Computed values

crystal & symmetry & system & experimental value & theory & remark & result \\
\hline
CuMg$_3$O$_4$ & No. 166 & on the lattice of CdMg3O4 & - & HSE06 hybrid DFT & - & largest spin moment on one atom 0.629 μB \\
C$_7$H$_5$NTe$_5$ & No. 2 & - & - & r2SCAN+D3(BJ) & doubtful: the gap is so narrow that the bands may be inverted & hole mass (harmonic mean over directions) 0.791 m_e \\
MoWB$_4$ & No. 166 & R-3m order with 0% unlike pairs & - & vdW-DF-C09 & - & density of states within about 0.4 eV of the Fermi level 0.287 states/eV per atom \\
Cr$_3$Mg$_4$Al$_4$ & No. 8 & - & - & HSE06 hybrid DFT & - & largest spin moment on one atom 3.982 μB \\
BaSrRu$_2$O$_6$ & No. 194 & at 2 GPa & - & DFT (PBEsol) & - & volume 12.6 Å³/atom \\
high quartz (SiO$_2$) & - & -1.2% uniaxial strain along [0001] & unstrained SiO2 (P6222): volume = 13.23 Å³/atom (diffraction) & Vashishta (force field) & - & volume 13.3 Å³/atom \\
ScNi$_2$Ga$_7$ & No. 139 & - & - & SevenNet-0 (machine-learned potential) & - & shear modulus (Hill average) 19.43 GPa; Young's modulus (Hill average) 53.92 GPa; elastic constant C11 117.4 GPa; elastic constant C12 55.34 GPa; elastic constant C13 66.71 GPa; elastic constant C33 106.1 GPa \\
Cr$_3$Pt & No. 221 & - & - & rMS-RPBEl & - & formation energy 0.11 eV/atom \\
Mg$_2$Cd$_4$Se$_5$S & No. 1 & - & - & PET-OMat-S (machine-learned potential) & - & volume 28.2 Å³/atom \\
C$_7$H$_6$N$_4$S & No. 2 & - & - & DFT-LDA & doubtful: it includes the strain energy of another functional's geometry & formation energy 0.02 eV/atom \\
pyrite-type PbO$_2$ & No. 205 & +2% uniaxial strain along [111] & unstrained PbO2 (P42/mnm): volume = 13.87 Å³/atom (diffraction) & GAM & - & volume 13.9 Å³/atom \\
LaYLu2O6 & P4/mmm & - & - & ωB97X & - & computed band gap 7.80 eV \\
Cr$_4$AgZnS$_8$ & No. 216 & - & - & r2SCAN+rVV10 & - & volume 18.0 Å³/atom \\
Pt$_8$Li & No. 139 & - & - & MACE-MPA-0 (machine-learned potential) & - & volume 15.2 Å³/atom \\
Ga2Te5 & I4/m & +2.25% shear strain between [001] and [100] & Ga2Te5 (I4/m): smallest direct gap = 1.36 eV (film, optical absorption corrected for scattering) & RS-DDH & - & computed band gap 1.43 eV \\
PbHgSSe & No. 10 & - & - & DFT-LDA & - & computed band gap 0.00 eV \\
Ba$_4$Ru$_2$SO$_7$ & No. 12 & - & - & r2SCAN meta-GGA & - & density 6.476 g/cm³; mean distance to the nearest neighbour 2.223 Å; lattice constant a 5.838 Å; lattice constant b 13.58 Å; lattice constant c 5.817 Å; β of the conventional cell 95.21 ° \\
CoRuNi$_2$Si$_4$ & No. 99 & - & - & PET-OMat-S (machine-learned potential) & - & volume 12.0 Å³/atom \\
LiMnI$_4$ & No. 10 & - & - & HSEsol & - & computed band gap 0.00 eV \\
HfTiZr4Si4 & P4/m & +1% biaxial strain in the (001) plane & - & PET-OMat-S (machine-learned potential) & - & energy relative to the unstrained cell 2.554 meV/atom; mean in-plane stress, positive in tension 2.234 GPa \\
La$_5$P$_4$Sb & No. 71 & on the lattice of La5As4Sb & - & r2SCAN meta-GGA & - & density of states within about 0.2 eV of the Fermi level 0.043 states/eV per atom \\
Ba$_3$Ti$_2$O$_7$ & No. 44 & -2% biaxial strain in the (010) plane & - & DFT (PBEsol) & doubtful & hole mass (harmonic mean over directions) 0.746 m_e \\
GeBr$_4$ & No. 121 & at 1.5 GPa & - & r2SCAN+D3(BJ) & - & computed smallest direct gap 3.215 eV \\
beta′-TaRu & - & +0.5% biaxial strain in the (100) plane & unstrained TaRu (P4/mmm): volume = 15.37 Å³/atom (diffraction) & TPSS & - & volume 15.8 Å³/atom \\